Computed values

r²SCAN+rVV10 predicts that Li4Sc5Po6Te4 (P-3m1) has an average volume per atom of 27.5 Å3/atom.

r²SCAN gives tetragonal La3Zr2N6 (I4/mmm, No. 139) an average volume per atom of 16.3 Å3/atom.

r²SCAN predicts that CaRh2Ge2 (I4/mmm) has an average volume per atom of 17.9 Å3/atom.

r²SCAN predicts that Cs5GdO4 (Cm) has an average volume per atom of 29.1 Å3/atom.

In experiments on PrPO4 (P21/c), the volume is 12.30 Å³/atom (diffraction). r²SCAN predicts that PrPO4 (P21/c) has an average volume per atom of 12.5 Å3/atom.

In experiments on AuGa (Pnma), the volume is 17.14 Å³/atom (diffraction). r²SCAN gives orthorhombic AuGa (Pnma, No. 62) an average volume per atom of 17.7 Å3/atom.

Experiment gives MgAl2O4 (Fd-3m) a volume of 9.42 Å³/atom (diffraction). r²SCAN predicts that rhombohedral magnesium aluminum oxide (R-3m, No. 166) has an average volume per atom of 10.4 Å3/atom.

r²SCAN predicts that tetragonal KIr2SiB (I4mm, No. 107) has an average volume per atom of 19.7 Å3/atom.

r²SCAN+rVV10 predicts that Hf8Hg5C7 (R-3m) has an average volume per atom of 15.4 Å3/atom.

PBE gives rock-salt cerium monoxide an average volume per atom of 15.5 Å3/atom.

r²SCAN gives cubic CoNiGa2 (Fm-3m, No. 225) an average volume per atom of 11.9 Å3/atom.

In the lab, PtSb (P63/mmc) shows a volume of 20.10 Å³/atom (diffraction). PBE gives NiAs-type PtSb (P63/mmc) an average volume per atom of 21.5 Å3/atom.

Experiment gives ErRh3B2 (C2/m) a volume of 12.79 Å³/atom (diffraction). r²SCAN gives hexagonal ErRh3B2 (P6/mmm, No. 191) an average volume per atom of 12.9 Å3/atom.

Experiment gives Zr3N4 (I-43d) a volume of 10.94 Å³/atom (diffraction). r²SCAN predicts that monoclinic zirconium(IV) nitride (P2/c, No. 13) has an average volume per atom of 13.7 Å3/atom.

r²SCAN gives hexagonal LaAlSi (P-6m2, No. 187) an average volume per atom of 23.1 Å3/atom.

r²SCAN gives LiThCu2P2 (P-3m1) an average volume per atom of 16.1 Å3/atom.